DFT results

Ga3P2As (P3m1) by r2SCAN -> min. optical phonon freq. at Γ (imag. as negative) 66.65 1/cm, average electronic part of the relative permittivity 9.977
monoclinic BiSbSe3 (C2, monoclinic) by PBEsol -> hole eff. mass (directional harmonic avg.) 0.477 m₀
δ-molybdenum mononitride (P6_3mc, hexagonal), (0001) in-plane biaxial strain of -3% by PBEsol -> theoretical bandgap energy 0.00 eV; vs expt.: unstrained MoN (P63mc): band gap = 0 eV (a metal, no gap)
tetragonal In2AlP3 (I-4m2, tetragonal) by PBE (remark: without LO-TO splitting) -> maximum zone-center phonon frequency (no LO-TO splitting) 397 1/cm
monoclinic ordered CoGe0.5Si0.5 (P2_1, monoclinic), +1% [010] uniaxial strain by PBE -> V/N 11.7 Å³/atom
wurtzite LiBr (P63mc) by PBE -> calculated density 2.814 g/cm³, mean nearest-neighbour (NN) spacing 2.552 Å, unit-cell parameter a 4.191 Å, c-axis length 6.739 Å, mean distance d_avg of the 4 nearest atoms from the Br site 2.553 Å; vs expt.: LiBr (Fm-3m): density = 3464 kg/m³, or 3.464 g/cm³ (298 K)
rhombohedral H3Cu2O3I (R-3m, rhombohedral) by HSE03 (remark: doubtful) -> net magnetic moment μ 0.11 μB/atom
cubic Ta4GeC3 (P-43m, cubic) by PET-MAD-S 1.6 (machine-learned potential) -> C11 237.6 GPa, C12 108.1 GPa, C44 -6.94 GPa
YSc4N5 (I4/mmm) by PBEsol -> formation enthalpy -1.98 eV atom⁻¹
WSeS (Cm), +2% biaxial strain in the (001) plane, other dimensions held by GFN1-xTB (tight binding) -> strain energy 9.672 meV atom⁻¹, average in-plane normal stress (+ tensile, − compressive) 4.192 GPa
Li2CdTa2O7 (I4/mmm) by PBEsol -> theoretical bandgap energy 1.88 eV
orthorhombic RuPdGe2 (Pmc2_1, orthorhombic) by optB88-vdW -> D(E) averaged from about 0.2 eV below to about 0.2 eV above E_F 0.197 states/eV per atom